NaGaO2 (sodium gallate) (space group I-42d, #122) (-3% biaxial strain in (100), no Poisson relaxation) was studied in r²SCAN, where its softest optical mode frequency at q = 0 (negative if unstable) equals 164.3 cm-1, its average electronic part of the relative permittivity equals 2.959 and its isotropically averaged refractive index n(λ → ∞) equals 1.720. Hf2MnIr (space group I4/mmm, #139) was studied in PBEsol+DMFT, where its largest paramagnetic-state d-shell local moment at long times equals 0.126 μB, its max. d-shell μ_inst equals 1.739 μB and its mass enhancement factor equals 1.176. Within PBEsol+DMFT, CaMnRhP2 (space group I-4m2, #119) is found to have a largest paramagnetic-state d-shell local moment at long times of 0.425 μB, a max. d-shell μ_inst of 1.972 μB and a mass enhancement factor of 1.357. Within PET-OMAD-S (machine-learned potential), Ca2Pd2Cu (space group Immm) is found to have a formation energy per atom of -0.54 eV per atom. Within HSE, A15 iron is found to have an atomic volume of 12.7 Å³/atom. Experimentally, Fe (Im-3m) has a volume of 11.76 Å³/atom (298 K, diffraction). Within r²SCAN, Pb4SnS5 (space group C2/m, #12) (remark: doubtful) is found to have an electron effective mass of 0.15 m₀. K3F2Br (space group Immm, #71) was studied in SevenNet-0 (machine-learned potential) (remark: without LO-TO splitting), where its maximum zone-center phonon frequency (no LO-TO splitting) equals 215 cm-1. Within MACE-MPA-0 (machine-learned potential), Al3GaS2Se4 (space group Cm) is found to have an atomic volume of 28.1 Å³/atom. Within GGA-PBEsol, Pt2AgCu5 (space group P4/mmm, #123) is found to have a near-Fermi-level density of states (DOS, window half-width ≈ 0.2 eV) of 0.411 states/eV per atom, a VRH shear modulus G of 59.77 GPa, a Young's modulus E in the Hill approximation of 162.3 GPa, an elastic tensor component C11 of 248.7 GPa, an elastic tensor component C12 of 154.4 GPa and an elastic tensor component C13 of 172.7 GPa. LaCu2Ga3 (space group P6/mmm, #191) ((10-10) biaxial strain, ε = +1.6%) was studied in r²SCAN, where its softest optical mode frequency at q = 0 (negative if unstable) equals 84.85 cm-1. Within AM05, CaZrN2 (space group R-3m) (+0.5% biaxial strain in the (0001) plane) is found to have an atomic volume of 13.1 Å³/atom. Within TPSSh, K2PbSe2O8 (space group R-3m, #166) ((11-20) biaxial strain, ε = -1.6%) is found to have a calculated electronic band gap of 4.75 eV. LaSc2RhZn2 (space group I4mm, #107) was studied in GGA-PBEsol (remark: doubtful: the cell and its end members may not have kept one structure), where its energy of mixing ΔE_mix (reference states: Sc3RhZn2 and La3RhZn2, both in space group P4/mmm) equals 57.67 meV/atom. GeS2 (germanium disulfide) (space group I-42d, #122) ((001) biaxial strain, ε = -1.5%) was studied in HISS, where its calculated electronic band gap equals 4.30 eV. In experiments on unstrained GeS2 (phase not stated), the band gap is 3.4 eV. Within r2SCAN+rVV10, Ge4F4I3Br (space group Cm, #8) is found to have a formation energy per atom of -1.37 eV per atom. inverse perovskite Sc3InN was studied in r²SCAN, where its near-Fermi-level density of states (DOS, window half-width ≈ 0.4 eV) equals 0.461 states/eV per atom. Be2ZnHgSe4 (space group I-4, #82) was studied in GGA-PBEsol, where its hole effective mass mh* harmonically averaged over directions equals 0.284 m₀, its VRH shear modulus G equals 33.27 GPa, its Young's modulus E in the Hill approximation equals 85.77 GPa, its elastic tensor component C11 equals 100.7 GPa and its elastic tensor component C12 equals 54.61 GPa. Within GGA-PBEsol, MoRu2IrAl2 (space group I4mm, #107) is found to have a transverse acoustic velocity vT in polycrystalline form of 3.484 km/s and a Debye temperature from elastic constants of 484.1 K. Within r2SCAN0+SOC, Ga2AlBP4 (space group R3m, #160) is found to have an atomic volume of 18.0 Å³/atom. InGa2AlAs4 (space group C2/m, #12) was studied in OFR2, where its calculated electronic band gap equals 0.00 eV. ScSbSe (space group I4/mmm) was studied in r²SCAN, where its elastic tensor component C44 equals 24.11 GPa, its Poisson's ratio (Voigt–Reuss–Hill average) equals 0.301, its longitudinal wave velocity of the polycrystalline aggregate equals 4.536 km/s, its transverse acoustic velocity vT in polycrystalline form equals 2.419 km/s and its Debye temperature from elastic constants equals 282.3 K. RbCuS (space group I4/mmm, #139) (initialized in the I-4m2 phase) was studied in r²SCAN, where its total energy with respect to the I4/mmm structure equals 0.00 meV/atom. Within HSE, K3WS4 (space group I-43m, #217) is found to have a formation energy per atom of -0.99 eV per atom. Within HSE, KTlInTaSe4 (space group I222, #23) is found to have a calculated minimum vertical band gap of 2.674 eV.